First-principles data

Compound & Symmetry & System & measured & Functional & Result \\
\hline
hexagonal NaLiHg & P-6m2, No. 187 & with the lattice vectors of NaAuHg & - & RPBE & elastic constant C13 12.61 GPa; elastic constant C33 25.32 GPa; elastic constant C44 5.85 GPa; Poisson's ratio (Hill average) 0.319; longitudinal speed of sound in a polycrystal 2.459 km/s; transverse speed of sound in a polycrystal 1.267 km/s \\
Pb2CuIn & P4/mmm & - & - & PBEsol & elastic constant C13 51.04 GPa; elastic constant C33 65.40 GPa; elastic constant C44 14.31 GPa; Drude plasma energy (mean over directions) 8.027 eV; Drude plasma energy (in the basal plane) 7.832 eV; Drude plasma energy (along c) 8.404 eV \\
trigonal In4Se3S & P3m1, No. 156 & - & - & PBE+D3(BJ) & elastic constant C13 13.71 GPa; elastic constant C33 34.77 GPa; elastic constant C44 10.37 GPa \\
MoSeTe & P-6m2 & - & - & LDA & elastic constant C13 14.81 GPa; elastic constant C33 56.39 GPa; elastic constant C44 24.52 GPa \\
HfZrS3Se & P3m1 & - & - & PBE+D3(BJ) & elastic constant C13 9.03 GPa; elastic constant C33 45.33 GPa; elastic constant C44 12.84 GPa \\
trigonal Mg2ZnSTe2 & P3m1, No. 156 & - & - & PBE & elastic constant C13 26.86 GPa; elastic constant C33 79.87 GPa; elastic constant C44 11.60 GPa; Poisson's ratio (Hill average) 0.348; longitudinal speed of sound in a polycrystal 3.874 km/s; transverse speed of sound in a polycrystal 1.868 km/s \\
trigonal Ag3FBr2 & P-3m1, No. 164 & - & - & RPBE & elastic constant C13 29.65 GPa; elastic constant C33 30.30 GPa; elastic constant C44 8.31 GPa \\
tetragonal W2SiC & P4/mmm, No. 123 & - & - & r²SCAN & elastic constant C13 131.1 GPa; elastic constant C33 506.0 GPa; elastic constant C44 46.92 GPa; Poisson's ratio (Hill average) 0.346; longitudinal speed of sound in a polycrystal 5.380 km/s; transverse speed of sound in a polycrystal 2.611 km/s \\
tetragonal Al2SbAs & P-4m2, No. 115 & - & - & r²SCAN & elastic constant C13 46.91 GPa; elastic constant C33 99.59 GPa; elastic constant C44 47.97 GPa; Poisson's ratio (Hill average) 0.255; Vickers hardness (empirical estimate) 5.717 GPa; longitudinal speed of sound in a polycrystal 5.367 km/s \\
rhombohedral Al5P2As3 & R3m, No. 160 & - & - & PBEsol & elastic constant C13 41.30 GPa; elastic constant C33 150.7 GPa; elastic constant C44 36.79 GPa; Poisson's ratio (Hill average) 0.272; Vickers hardness (empirical estimate) 6.322 GPa; longitudinal speed of sound in a polycrystal 6.466 km/s \\
4H-Ag & P63/mmc & - & Ag (Fm-3m): longitudinal speed of sound 3.71 km/s, transverse speed of sound 1.61 km/s (polycrystal, 295 K); Ag (fcc, Fm-3m): Poisson's ratio 0.37 & WC & elastic constant C13 78.70 GPa; elastic constant C33 193.2 GPa; elastic constant C44 29.92 GPa; Poisson's ratio (Hill average) 0.375; longitudinal speed of sound in a polycrystal 3.837 km/s; transverse speed of sound in a polycrystal 1.715 km/s \\
rhombohedral ZnGeTe2 & R-3m, No. 166 & - & - & LDA & elastic constant C13 46.68 GPa; elastic constant C33 95.88 GPa; elastic constant C44 33.49 GPa; Poisson's ratio (Hill average) 0.300; longitudinal speed of sound in a polycrystal 3.838 km/s; transverse speed of sound in a polycrystal 2.051 km/s \\
tetragonal Ge2CO2 & I-4m2, No. 119 & - & - & PBE+D3 & elastic constant C13 36.49 GPa; elastic constant C33 66.06 GPa; elastic constant C44 31.20 GPa \\
tetragonal ZrHfN2 & P4/mmm, No. 123 & with the lattice vectors of ZrTiN2 & - & PBEsol & elastic constant C13 152.2 GPa; elastic constant C33 884.1 GPa; elastic constant C44 131.4 GPa; Poisson's ratio (Hill average) 0.278; longitudinal speed of sound in a polycrystal 7.523 km/s; transverse speed of sound in a polycrystal 4.171 km/s \\
hcp Cu & P63/mmc & - & Cu (Fm-3m): longitudinal speed of sound 4660 m/s (ultrasonic), transverse speed of sound 2.3 km/s (rolled); Cu (fcc, Fm-3m): Poisson's ratio 0.34 (293 K) & r²SCAN & elastic constant C13 99.99 GPa; elastic constant C33 285.8 GPa; elastic constant C44 45.52 GPa; Poisson's ratio (Hill average) 0.350; longitudinal speed of sound in a polycrystal 5.045 km/s; transverse speed of sound in a polycrystal 2.421 km/s \\
tetragonal HfNbC2 & P4/mmm, No. 123 & - & - & r²SCAN & elastic constant C13 124.6 GPa; elastic constant C33 604.2 GPa; elastic constant C44 188.6 GPa; Poisson's ratio (Hill average) 0.206; longitudinal speed of sound in a polycrystal 7.328 km/s; transverse speed of sound in a polycrystal 4.458 km/s \\